First-principles data

LiAl$_5$O$_8$ in Pmna, orthorhombic was studied in PBEsol, where its arithmetic mean of the Voigt and Reuss shear moduli equals 120.3 GPa and its E$_{Hill}$ equals 301.6 GPa.
A (001) surface slab of TiSi$_2$ (thickness of about 11 Å, with substitution of the outermost Ti by Ta) was studied in r2SCAN, where its work function equals 4.19 eV.
The (11-20) surface plane of Mg$_2$AsCl in R3m, rhombohedral (film thickness 8.7 Å) was studied in RPBE, where its calculated minimum direct band gap equals 1.099 eV.
The (010) surface of HfMoAs4 in Cm (6.7 Å film) was studied in PBEsol, where its mean nearest-neighbor separation equals 2.535 Å, its film thickness measured between the outermost atomic centers equals 5.276 Å and its smallest interatomic separation equals 2.446 Å.
Within CHGNet 0.3.0 (machine-learned potential), PdCoO$_2$ delafossite is found to have a V/N of 10.8 A^3/atom.
CsCl-type MgY was studied in PBEsol, where its V/N equals 26.5 A^3/atom. When it is measured, the volume is 27.37 Å³/atom (diffraction).
Within PBEsol, the (110) surface of HgTe in F-43m (11.5 Å film) is found to have a surface energy per unit area of 0.20 J m⁻².
Within PBE+D3(BJ), a sheet of CdCl2 in P-4m2 (2 layers) is found to have a CBM depth below vacuum of 4.52 eV.